Simulation summary

1. Gd3CuO6 (P-1): r2SCANh ΔH_f -2.96 eV/atom
2. NiAsO3 (P-31m), temperature: 300, grain: 50: r2SCAN+U four-phonon contribution to the total scattering rate of heat-carrying phonons at 300 K (BTE, r2SCAN+U) 3.1 %, MFP above which phonons contribute half of κ_L at 300 K from the Boltzmann transport equation with r²SCAN+U 88.6 nm, normalised phonon thermal conductivity κ_ph/κ_ph,bulk at grain size d = 50 nm and T = 300 K (r2SCAN+U) 40 %
3. Na2CdGeO4 (I-4): r2SCAN, of the electrons alone, at long wavelengths birefringence 0.053, optical refractive index 1.737
4. Co2PdTe6 (P-31m): r2SCAN+rVV10 mass per unit volume 7.91 g cm⁻³, energy relative to competing phases 7 meV/atom, cohesion energy 3.51 eV/atom, D(E_F) 0.45 per eV per atom
5. Ba6HfO8 (Fm-3m), temperature: 300, mass of: Ba, mass: 87.6: Boltzmann equation in r2SCAN, with Ba's mass set to 87.6 coherence fraction κ_C/(κ_P + κ_C) at 300 K from r2SCAN BTE calculations with one element's mass modified 22.08 %, four-phonon contribution to the total scattering rate of heat-carrying phonons at 300 K with one element's mass modified (BTE, r2SCAN) 12.8 %, mean free path above which phonons carry half of the heat at 300 K (Boltzmann transport equation, r²SCAN, altered mass for one element) 6.4 nm, lattice thermal conductivity along the a axis at 300 K from the Boltzmann transport equation in r2SCAN with the atomic mass of one element changed 2.06 W/(m K), r2SCAN lattice thermal conductivity κ_lat in the b direction at 300 K from the Boltzmann transport equation with one element's mass altered 2.06 W/(m K), r²SCAN Boltzmann transport lattice thermal conductivity κ_lat along c at 300 K with an artificial mass for one element 2.06 W/(m K)
6. YCo2Si2 (I4/mmm): r2SCAN+rVV10 mass per unit volume 6.09 g cm⁻³, energy relative to competing phases -95 meV/atom, cohesion energy 5.57 eV/atom, D(E_F) 0.42 per eV per atom
7. BaBiBS4 (P-1): DFT-r2SCAN ΔH_f -1.11 eV/atom
8. Sc3CuGa2 (12-34) surface (P-3m1): DFT-r2SCAN (remark: perhaps lowered by a distortion) surface energy σ 1.47 J m-2
9. Cs2Mg3SnP4 (31-1) surface (Cm): DFT-r2SCAN surface energy σ 0.40 J m-2
10. Sr2YTaO6 (P21/c): DFT-r2SCAN computed electronic band gap 4.43 eV; vs observed: band gap 4.7 eV (powder, diffuse reflectance)
11. CaReN3 (C2/c): DFT-r2SCAN mass per unit volume 5.75 g cm⁻³, energy relative to competing phases -44 meV/atom, cohesion energy 5.46 eV/atom
12. SrLa8Co4 (I4/m): DFT-r2SCAN ΔH_f 0.03 eV/atom
13. Hf2Ir6B (Fm-3m): DFT-r2SCAN mean atomic volume 14.5 A^3/atom
14. CdCr2Te4 (Fd-3m): DFT-r2SCAN net spin moment 0.86 Bohr magnetons per atom
15. NbCoSi (Pnma): r2SCAN, for the best-conducting or the mean polarisation (remark: above a zero of ε1 at 0.16 eV that is too damped to count) ħω_p of the lowest plasmon (most conductive polarisation or polarisation average) 21.42 eV
16. Zr3O3N2 (Cmcm): DFT-HSE06 mean atomic volume 14.2 A^3/atom
17. phoenicochroite (Pb2CrO5): r2SCAN, without spin-orbit coupling, over all directions average electron effective mass 2.03 m₀
18. Al2GeS (I-42d): r2SCAN, from the elastic constants compressional wave speed in the polycrystal 6.31 km s⁻¹, shear-wave speed in the polycrystal 3.56 km s⁻¹, elastic Debye temperature 417 K
19. Nb6SiC3 (P21/m): DFT-r2SCAN ΔH_f -0.53 eV/atom
20. Fe3Zn (Cmmm): r2SCAN+DMFT at 600 K with a fixed double counting sensitivity of the electrical resistivity to a factor-of-ten decrease in the assumed scattering rate 7 %, DMFT power factor in the paramagnetic state at 600 K 0.0 μW/(cm K²), electronic thermal conductivity κ_e in the paramagnetic state at 600 K from DMFT 13.8 W/(m K)
21. Be2SnSiP4 (I-4): DFT-r2SCAN ΔH_f -0.35 eV/atom
22. scheelite-type SrMoO4 (I41/a), temperature: 300, mass of: Sr, mass: 40.1: Boltzmann equation in the hybrid HSE06, with Sr's mass set to 40.1 κ_C/(κ_P + κ_C) at T = 300 K (phonon BTE, HSE06, mass substitution on one element) 10.08 %, 4ph share of the total scattering rate of heat-carrying phonons at 300 K (HSE06 phonon BTE, mass substitution on one element) 8.8 %, 50% heat accumulation mean free path Λ_50 at 300 K from the Boltzmann transport equation (HSE06, mass substitution on one element) 15.4 nm, κ_L along a at 300 K (HSE06 BTE, one element's mass changed) 3.20 W/(m K), HSE06 phonon thermal conductivity in the b direction at 300 K from Boltzmann transport theory with one element's mass artificially altered 3.20 W/(m K), κ_ph parallel to c at 300 K from the Peierls–Boltzmann equation at the HSE06 level, with one element assigned a different mass 2.77 W/(m K)
23. sulvanite Cu3NbTe4 (P-43m): DFT-HSE06 computed electronic band gap 1.52 eV
24. Mg2AsN3 (Cmc21): a calculation of effective masses (r2SCAN on HSE06's structure, without spin-orbit coupling) VB1–VB2 splitting at the VBM 0.00 eV
25. Ta4NiAl (111) surface (P4/mcc), no spin: DFT-r2SCAN surface energy σ 2.79 J m-2
26. CaMg2UN4 (100) surface (I4/mmm): DFT-r2SCAN valence band maximum below the vacuum level 3.11 eV
27. SrIn2O4 (Pnma): DFT-r2SCAN ε_inf 4.17
28. Zn2Sn2SbP3 (P2221): DFT-r2SCAN G 38 GPa, E 94 GPa
29. MgNi3B4O10 (P1): r2SCAN+U bulk elastic modulus 147 GPa
30. Ni5Ir (C2/m): DFT-r2SCAN G 106 GPa, E 276 GPa
31. Y6AlSi2 (P-62m): DFT-r2SCAN net spin moment 0.55 Bohr magnetons per atom
32. K2Mg(CO3)2 (R-3m): DFT-HSE06 computed electronic band gap 6.09 eV